Calculated properties

[SevenNet-l3i5 (machine-learned potential)] PtAgCuAl (Pmmm): cell volume per atom = 14.8 Å^3/atom
[PBE] CaTaVO6 (F-43m): cell volume per atom = 12.7 Å^3/atom
[PET-MAD-S 1.6 (machine-learned potential)] B2 MgAu (Pm-3m), under an applied pressure of 10 GPa: cell volume per atom = 15.9 Å^3/atom; vs experiment: MgAu (Pm-3m) at ambient pressure: volume = 17.31 Å³/atom (diffraction)
[PBE] Ti2NbN3 (P-3m1), ε_[0001] = +0.75%, uniaxial: cell volume per atom = 10.0 Å^3/atom
[PBEsol] MnNiSSe (Pmc2_1): cell volume per atom = 17.0 Å^3/atom
[optB88-vdW] SrCo2ZrO6 (P4/mmm), at 6 GPa: cell volume per atom = 10.1 Å^3/atom
[PBE] GaAlN2 (P3m1), P3m1 order with 50% unlike pairs: cell volume per atom = 11.2 Å^3/atom
[PBE+D4] Na3As-type rubidium arsenide, under biaxial strain of -2% in the (0001) plane: cell volume per atom = 43.4 Å^3/atom
[PET-OMat-S (machine-learned potential)] Mn2Fe2PtNi5 (P4mm): cell volume per atom = 12.1 Å^3/atom
[PBE] AuCuF2 (R3m), under an applied pressure of 1.5 GPa: cell volume per atom = 13.7 Å^3/atom
[PET-OMAD-S+D3(BJ) (machine-learned potential)] SeCl4 (selenium tetrachloride) (P2_12_12_1): cell volume per atom = 24.1 Å^3/atom; vs experiment: SeCl4 (C2/c): volume = 27.18 Å³/atom (diffraction)
[MACE-MPA-0 (machine-learned potential)] CdZnO2 (P-4m2): cell volume per atom = 14.5 Å^3/atom